{"compound": "TiSeS4", "space_group": "P2/m", "system": "ε_biax = -3.6% in the (100) plane, all other strains zero", "method": "r²SCAN+D3(BJ)", "photon energy at which the absorption coefficient reaches 10 μm⁻¹ [eV]": 1.130, "reflectivity at 589 nm [%]": 36.99, "real refractive index (589 nm)": 3.111, "k (589 nm)": 1.688, "real refractive index (193 nm)": 0.959, "k (193 nm)": 2.196}
{"compound": "HfVS4", "space_group": "C2/m", "method": "TM", "magnetization M [μB per atom]": 0.17}
{"compound": "MnNi2In3", "space_group": "P4/mmm", "method": "r2SCAN", "E_f [eV/atom]": -0.08}
{"compound": "PbCd4Se5", "space_group": "Imm2", "system": "under uniaxial strain of -3% in the [001] direction", "method": "r2SCAN", "strain energy per atom [meV atom⁻¹]": 1.392, "uniaxial stress σ (positive in tension) [GPa]": -0.414}
{"compound": "Ti3WCo2Ge3", "space_group": "Amm2", "method": "r2SCAN", "density of states N(E) averaged over approximately EF ± 0.2 eV [states/eV per atom]": 0.596}
{"compound": "PbCu2O3", "space_group": "Pmmn", "method": "MACE-MPA-0 (machine-learned potential)", "remark": "doubtful: it relaxed to a cell whose proportions differ from the given one's by over 8%", "polycrystalline shear modulus in the Voigt-Reuss-Hill approximation [GPa]": 20.00, "E_VRH [GPa]": 51.68, "highest Γ-point phonon frequency of the simulation cell [1/cm]": 547.7, "Poisson's ratio (Voigt–Reuss–Hill average)": 0.292, "polycrystalline longitudinal sound velocity [km s⁻¹]": 3.178, "speed of sound (shear waves, polycrystal) [km s⁻¹]": 1.723}
{"compound": "NiCr2SnO6", "space_group": "R3", "method": "HSE06", "maximum local spin moment [Bohr magnetons]": 2.905}
{"compound": "LaPdSi2", "space_group": "Cmcm", "method": "PET-OMAD-S (machine-learned potential)", "volume per atom [Å³ per atom]": 19.1}
{"compound": "Cd2Ga2Sn3", "space_group": "P-1", "method": "r2SCAN", "lattice constant a [Å]": 4.145, "lattice parameter b [Å]": 7.085, "lattice parameter c [Å]": 6.981, "crystallographic density Dx [g/cm³]": 7.025, "mean nearest-neighbour (NN) spacing [Å]": 2.921}
{"compound": "CTe2", "space_group": "Pbcn", "method": "MS1", "remark": "doubtful", "directionally averaged hole effective mass (harmonic mean) [mₑ]": 0.400}
{"compound": "In4Ga2Se5S", "space_group": "P3m1", "method": "rev-vdW-DF2", "E_f [eV/atom]": -0.51}
{"compound": "Nb2MoWSe8", "space_group": "Pm", "system": "(001)-plane biaxial strain: -2%", "method": "r²SCAN+D3(BJ)", "volume per atom [Å³ per atom]": 20.5}
{"compound": "In3CdBi", "space_group": "P2_1/m", "method": "HSE06", "E_f [eV/atom]": 0.03}
{"compound": "CdSn3TeSe3", "space_group": "Amm2", "method": "MS-PBEl", "remark": "doubtful: it includes the strain energy of another functional's geometry", "E_f [eV/atom]": -0.32}
{"compound": "ordered Hf0.75Zr0.25O2", "space_group": "R-3m", "system": "under an applied pressure of 5 GPa", "method": "LAK", "calculated smallest direct gap [eV]": 4.420}
{"compound": "yttrium tantalate", "space_group": "P-4m2", "system": "under an applied pressure of 5 GPa", "method": "r2SCAN", "lattice constant a [Å]": 3.546, "lattice parameter c [Å]": 5.317, "crystallographic density Dx [g/cm³]": 8.290, "mean nearest-neighbour (NN) spacing [Å]": 2.096, "minimum first-shell coordination distance d_min of O [Å]": 2.021, "maximum distance from O to its first-shell neighbors [Å]": 2.545, "lab value": "YTaO4 (phase not stated) at ambient pressure: density 7.5 g/cm³ (Nb-activated phosphor)"}
{"compound": "rutile-type tungsten dioxide", "system": "(100)-plane biaxial strain: -0.5%", "method": "OFR2", "volume per atom [Å³ per atom]": 11.0, "lab value": "unstrained WO2 (P21/c): volume 11.09 Å³/atom (diffraction)"}
{"compound": "ordered In2Se0.5S0.5", "space_group": "Amm2", "system": "(001)-plane biaxial strain: +0.5%", "method": "PBEsol", "volume per atom [Å³ per atom]": 25.1}
{"compound": "Mg2PN3", "space_group": "Cmc2_1", "system": "under uniaxial strain of -0.75% in the [001] direction", "method": "LDA", "calculated smallest direct gap [eV]": 4.347}
{"compound": "CO2", "space_group": "P42/mnm", "system": "at 2 GPa", "method": "rVV10", "electron effective mass [mₑ]": 0.76}
{"compound": "V4Nb4Mo", "space_group": "I4/mmm", "method": "PET-OMat-S (machine-learned potential)", "E_f [eV/atom]": 0.04}
{"compound": "In4Al3N2As5", "space_group": "R3m", "method": "r2SCAN", "volume per atom [Å³ per atom]": 22.1}
{"compound": "RuRhNiCu", "space_group": "Cmm2", "method": "r²SCAN-L", "density of states N(E) averaged over approximately EF ± 0.2 eV [states/eV per atom]": 1.415, "average band velocity magnitude at EF [10⁵ m/s]": 2.668}
{"compound": "Zr2MnHg", "space_group": "P4/mmm", "system": "under an applied pressure of 7.5 GPa", "method": "HSE06", "volume per atom [Å³ per atom]": 18.0}
{"compound": "MgSc2Ru", "space_group": "P4/mmm", "method": "r2SCAN", "lattice constant a [Å]": 3.248, "lattice parameter c [Å]": 7.664, "crystallographic density Dx [g/cm³]": 4.421, "mean nearest-neighbour (NN) spacing [Å]": 2.875}
{"compound": "NbW2", "space_group": "Fd-3m", "method": "r²SCAN+rVV10", "volume per atom [Å³ per atom]": 17.4}
{"compound": "LiRu2P", "space_group": "Cmcm", "method": "MACE-MPA-0 (machine-learned potential)", "remark": "doubtful: it relaxed to a cell whose proportions differ from the given one's by over 8%", "volume per atom [Å³ per atom]": 12.9}
{"compound": "C6HF5O", "space_group": "Cc", "method": "BEEF-vdW", "calculated smallest direct gap [eV]": 2.995}
{"compound": "ZrTi2NiSi4", "space_group": "Pm", "method": "TPSS", "density of states N(E) averaged over approximately EF ± 0.2 eV [states/eV per atom]": 0.582}
{"compound": "cesium bismuthide", "space_group": "P6_3/mmc", "method": "PBEsol", "volume per atom [Å³ per atom]": 55.7}
{"compound": "In2Ga2PSb3", "space_group": "P3m1", "system": "ε_biax = -2.4% in the (0001) plane, all other strains zero", "method": "r²SCANh", "remark": "doubtful", "calculated bandgap energy [eV]": 0.15}
{"compound": "Sr2Sc2O5", "space_group": "P4/mmm", "method": "HSE06", "volume per atom [Å³ per atom]": 14.5}